Calculated properties

Bi2SiO5 (space group Cmc21) | PBEsol (remark: without LO-TO splitting) | highest zone-center phonon frequency 1004 cm⁻¹
GaInAs2 (space group R-3m) | HSE06 (remark: without LO-TO splitting) | highest zone-center phonon frequency 153 cm⁻¹
NiCu (space group Pm-3m) | PBEsol (remark: without LO-TO splitting) | highest zone-center phonon frequency 274 cm⁻¹
zinc oxide (space group No. 156), (0001)-plane biaxial strain: +2.4%, cell clamped out of plane | PBEsol (remark: without LO-TO splitting) | highest zone-center phonon frequency 509 cm⁻¹ [observed: unstrained ZnO (P63mc): highest zone-centre phonon = 551.7 cm⁻¹ (single crystal, 10 K, inelastic neutron scattering)]
K4H3F (space group No. 139), at 6 gigapascals | r²SCAN+D3(BJ) (remark: without LO-TO splitting) | highest zone-center phonon frequency 845 cm⁻¹
pyrochlore lutetium titanate | PBEsol (remark: without LO-TO splitting) | highest zone-center phonon frequency 786 cm⁻¹
Ga4Al3PAs6 (space group R3m) | MACE-MPA-0 (machine-learned potential) (remark: without LO-TO splitting) | highest zone-center phonon frequency 377 cm⁻¹
TiP4 (space group C2/m) | PET-OMat-S (machine-learned potential) (remark: without LO-TO splitting) | highest zone-center phonon frequency 436 cm⁻¹
Eu2Ag2Al (space group No. 71) | SevenNet-0 (machine-learned potential) (remark: without LO-TO splitting) | highest zone-center phonon frequency 187 cm⁻¹
Nb5Ni (space group No. 65), at 20 gigapascals | PBEsol (remark: without LO-TO splitting) | highest zone-center phonon frequency 293 cm⁻¹
wolframite-type MgWO4 (space group P2/c), +1% biaxial strain in the (001) plane | r²SCAN (remark: without LO-TO splitting) | highest zone-center phonon frequency 912 cm⁻¹ [observed: unstrained MgWO4 (P2/c): highest zone-centre phonon = 917 cm⁻¹ (Raman spectroscopy)]
W2SO5 (space group P4mm), +1% biaxial strain in the (110) plane | r²SCAN (remark: without LO-TO splitting) | highest zone-center phonon frequency 1048 cm⁻¹
MgLi2SiTe4 (space group I-42m), +2% uniaxial strain along [100], other dimensions held | PBEsol (remark: without LO-TO splitting) | highest zone-center phonon frequency 374 cm⁻¹
InB5P3Sb3 (space group No. 156) | HSE06 (remark: without LO-TO splitting) | highest zone-center phonon frequency 807 cm⁻¹
Ca4OS3 (space group No. 31), +1.2% shear, axes [100] and [010] | PBEsol (remark: without LO-TO splitting) | highest zone-center phonon frequency 374 cm⁻¹
Ca2N2F (space group C2/c) | r²SCAN (remark: without LO-TO splitting) | highest zone-center phonon frequency 1249 cm⁻¹
Au8SF6 (space group No. 148) | PBEsol (remark: without LO-TO splitting) | highest zone-center phonon frequency 398 cm⁻¹
InGa5P3Sb3 (space group No. 156) | PBEsol (remark: without LO-TO splitting) | highest zone-center phonon frequency 347 cm⁻¹
ordered Sn0.25Ge0.75O (space group No. 1) | r²SCAN+rVV10 (remark: without LO-TO splitting) | highest zone-center phonon frequency 596 cm⁻¹
MgYPt2 (space group No. 225) | PBEsol (remark: without LO-TO splitting) | highest zone-center phonon frequency 246 cm⁻¹
ordered LaAl0.25Ga0.75 (space group No. 8), -2% biaxial strain parallel to (001) | PBEsol (remark: without LO-TO splitting) | highest zone-center phonon frequency 304 cm⁻¹
anatase-type zirconium dioxide, +2.4% biaxial strain parallel to (110) | r²SCAN (remark: without LO-TO splitting) | highest zone-center phonon frequency 623 cm⁻¹ [observed: unstrained ZrO2 (monoclinic, P21/c): highest zone-centre phonon = 757 cm⁻¹ (highest Raman-active mode, Raman spectroscopy)]
AgCd2AlS4 (space group No. 121) | PBEsol (remark: without LO-TO splitting) | highest zone-center phonon frequency 422 cm⁻¹
Hf5BN4 (space group No. 87), at 1.5 gigapascals | PET-OMAD-S (machine-learned potential) (remark: without LO-TO splitting) | highest zone-center phonon frequency 674 cm⁻¹
Cd2PtO4 (space group No. 55), using the Ca2PtO4 cell parameters | PBEsol (remark: without LO-TO splitting) | highest zone-center phonon frequency 584 cm⁻¹
NbNi2 (space group No. 63), -0.8% biaxial strain parallel to (001) | HSE06 (remark: doubtful; without LO-TO splitting) | highest zone-center phonon frequency 263 cm⁻¹
ordered Sc0.25In0.5Ga0.25N (space group No. 25) | HSE06 (remark: without LO-TO splitting) | highest zone-center phonon frequency 632 cm⁻¹
ordered BaSe0.75Te0.25 (space group No. 139), +1% uniaxial strain parallel to [110] | PBEsol (remark: without LO-TO splitting) | highest zone-center phonon frequency 132 cm⁻¹
MoNiAl2 (space group Fm-3m), +1% biaxial strain in the (001) plane | MACE-MPA-0 (machine-learned potential) (remark: without LO-TO splitting) | highest zone-center phonon frequency 326 cm⁻¹
Sc5Co4Ni (space group No. 123) | r²SCAN (remark: without LO-TO splitting) | highest zone-center phonon frequency 304 cm⁻¹
BeZnSe2 (space group P3m1), -3% uniaxial strain along [0001] | PBEsol (remark: without LO-TO splitting) | highest zone-center phonon frequency 526 cm⁻¹
Li2Ga (space group Cmcm), +2% uniaxial strain along [010], other dimensions held | HSE06 (remark: without LO-TO splitting) | highest zone-center phonon frequency 404 cm⁻¹